Calculated properties

Crystal & Space group & System & expt. & Theory & Remark & Result \\
\hline
NbVN2 & No. 25 & point defect Sb_Nb, 12.5% Sb substitution & - & optB88-vdW & doubtful: the average over energy may be far from the value at the Fermi level itself, and can even change the other way & density of states within about 0.4 eV of the Fermi level 0.181 states/eV per atom \\
MgTa2O6 & P42/mnm & - & volume 11.38 Å³/atom (diffraction) & PET-OMat-S (machine-learned potential) & - & volume 12 Å³ per atom \\
Sc3Al2N5 & No. 12 & - & - & PBEsol & - & static dielectric constant 43 \\
ScIn3O6 & No. 146 & - & - & HSE06 & - & calculated band gap 3.7 eV \\
ZrPtSi2 & No. 26 & (010) face, 6.9 Å slab & - & PET-OMat-S (machine-learned potential) & - & surface energy 2.1 J/m² \\
LiAgSnSb2 & P-4m2 & - & - & LDA & - & density of states within about 0.4 eV of the Fermi level 0.224 states/eV per atom \\
Ti2CN & No. 59 & (100) face, 6.0 Å slab & - & PBEsol & - & density of states within about 0.2 eV of the Fermi level 0.572 states/eV per atom \\
MnP-type platinum monosilicide & - & point defect Al_Si, substitution level 1/16 & - & SevenNet-l3i5 (machine-learned potential) & - & substitution energy -0.9 eV \\
D1a MoNi4 & - & (001) face, 7.0 Å slab & - & PBEsol & - & density of states within about 0.2 eV of the Fermi level 1.004 states/eV per atom \\
GaAl5Sb2As4 & No. 25 & - & - & PBE & - & formation energy -0.3 eV per atom \\
α-cristobalite germanium oxide & No. 92 & (001) face, 9.1 Å slab & - & HSE06@PBE & - & ionization potential 9.5 eV \\
cubic BAs & F-43m & (110) surface, 8.5 Å film & - & PBE & - & ionization potential 5.2 eV \\
BeZn3S3Se & P3m1 & (11-20) surface, 9.4 Å film & - & PBE+D3(BJ) & - & electron affinity 3.2 eV \\
1T-tantalum(IV) selenide & - & point defect Al_Ta, biaxial ε_∥ = -3% on (0001), 11.1% Al & - & PBE+D3(BJ) & - & density of states within about 0.4 eV of the Fermi level 0.476 states/eV per atom \\
PdNiGeSi & - & (100)-oriented film, film thickness ~8 Å, plane indexed on the ordered lattice, Pt replacing the outermost Ge atoms & - & PBEsol & - & density of states within about 0.2 eV of the Fermi level 0.535 states/eV per atom \\
YMn6Sn5Ge & No. 187 & - & - & PBE & - & calculated band gap 0.0 eV \\
Rb2MnTe2 & No. 15 & point defect V_Rb^{×}, 30-atom supercell, elemental reference states & - & RPBE & doubtful: it includes the strain energy of another functional's geometry & formation energy 2.2 eV \\
Ru3Pd & No. 221 & - & - & PBEsol & - & volume 14 Å³ per atom \\
CdSiO3 (cadmium metasilicate) & No. 155 & point defect Zn_Cd, substitution level 1/8 & - & PBE & - & substitution energy -1.2 eV \\
HfSTe & No. 156 & point defect V_Hf^{×}, 27-atom host supercell & - & LDA & - & density of states within about 0.4 eV of the Fermi level 0.283 states/eV per atom \\
CuV2O6 (copper(II) metavanadate) & No. 2 & - & - & LDA+U & - & net magnetic moment 0.1 μB per atom \\
B2AsSb & No. 160 & (11-20) face, 7.0 Å slab & - & HSE06 & - & ionization potential 5.4 eV \\
RbNaHI & P4mm & (110) surface, 12.3 Å film & - & HSE06@PBE & - & ionization potential 5.4 eV \\
Ta2PdS6 & No. 12 & isolated sheet, number of layers: 1 & - & PET-MAD-S 1.6 (machine-learned potential) & doubtful: it includes the strain energy of another functional's geometry & formation energy -1.0 eV per atom \\